Computed values

MoZrS4 (Cmmm) | GFN1-xTB (tight binding) (remark: doubtful: it relaxed to a cell whose proportions differ from the given one's by over 8%) | cell volume per atom 21.1 Å³/atom
trigonal C5Si (P3m1), -1.5% biaxial strain in the (0001) plane | non-SCC DFTB+LJ (tight binding) | cell volume per atom 7.6 Å³/atom
In5BSbPAs4 (Pm) | PET-OMat-S (machine-learned potential) | cell volume per atom 27.1 Å³/atom
VNbCN (P3m1), +1.5% biaxial strain in the (0001) plane | SCAN | cell volume per atom 10.0 Å³/atom
AlBNP (P-6m2) | r²SCAN+rVV10 | cell volume per atom 15.6 Å³/atom
monoclinic ordered Hf0.25Zr0.25Ti0.5GeSi (C2) | GGA-PBEsol | cell volume per atom 15.8 Å³/atom
tetragonal Ba2SnPbO6 (P4/mmm) | GGA-PBEsol | cell volume per atom 14.9 Å³/atom
tetragonal Ca2CoAg (P4/mmm), +1% biaxial strain in the (001) plane | revPBE | cell volume per atom 23.8 Å³/atom
trigonal Ga6P3As2Sb (P3m1) | PW91 | cell volume per atom 23.7 Å³/atom
gray arsenic (R-3m), +1.2% uniaxial strain along [1-100] | LDA | cell volume per atom 20.6 Å³/atom [measured: unstrained As (R-3m): volume 21.52 Å³/atom (299 K, diffraction)]
tetragonal ordered Sr0.5Ca0.5ZrO3 (P4/mmm) | SevenNet-0 (machine-learned potential) | cell volume per atom 14.6 Å³/atom
Cs2CdNiF6 (P4/mmm) | PBE+U | cell volume per atom 17.2 Å³/atom